formula & space group & system & theory & result & lab value \\
\hline
TlYZr$_{2}$S$_{6}$ & P6$_{3}$/mcm & - & r2SCAN+rVV10 & magnetization M 0.00 Bohr magnetons per atom & - \\
UIr$_{3}$B$_{2}$ & P6/mmm & - & PBE & volume per atom 13.6 Å3/atom & volume 13.24 Å³/atom (diffraction) \\
Ca$_{6}$Cu$_{5}$Si$_{7}$ & P$\bar{6}$2m & - & r2SCAN & magnetization M 0.00 Bohr magnetons per atom & - \\
RbMn$_{2}$TcN$_{4}$ & I$\bar{4}$2m & - & PBE0 & volume per atom 14.5 Å3/atom & - \\
MoO3 & P63/m & - & r2SCAN+rVV10 & theoretical density 3.99 g cm⁻³; formation energy ΔE$_{cp}$ relative to the most competing phases 57 meV per atom; cohesive energy of the solid 5.67 eV/atom & MoO3 (Pnma): density 4.7 g/cm³ (given as relative density); MoO3 (rhombic, Pnma): cohesive energy 5.5367 eV per atom (0 K) \\
rock-salt cesium fluoride & Fm$\bar{3}$m & - & r2SCAN & clamped-ion permittivity ε$_{∞}$ computed with the r2SCAN functional 2.31 & electronic permittivity 2.17 (square of refractive index, labelled sodium D line) \\
FePa$_{2}$O$_{6}$ & Immm & - & r2SCAN+U & ΔE$_{f}$ -3.41 eV/atom & - \\
Li$_{2}$CaAs$_{2}$ & I4/mmm & - & r2SCANh & theoretical lowest direct bandgap 1.12 eV; theoretical density 3.55 g cm⁻³ & - \\
Cs$_{2}$Se$_{2}$ & P$\bar{6}$2m & - & HSE06 & theoretical lowest direct bandgap 2.14 eV & - \\
Tc2N & Pnnm & no spin & PBE & ΔE$_{f}$ 0.08 eV/atom & - \\
titanium nitride iodide & P3m1 & - & r2SCAN+rVV10 & theoretical difference between the minimum direct gap and the fundamental band gap of the freestanding monolayer 0.71 eV; single-layer E$_{vac}$ − E$_{VBM}$ (E$_{vac}$ − E$_{F}$ for a metal) 4.30 eV; vacuum level difference across the freestanding monolayer 0.56 eV; theoretical band gap increase from bulk to freestanding monolayer 0.10 eV; areal magnetization of an isolated monolayer 0 μB per nm² & - \\
Mg$_{2}$Fe$_{2}$O$_{5}$ & Cmcm & - & r2SCAN+U & theoretical density 4.54 g cm⁻³; formation energy ΔE$_{cp}$ relative to the most competing phases 73 meV per atom & - \\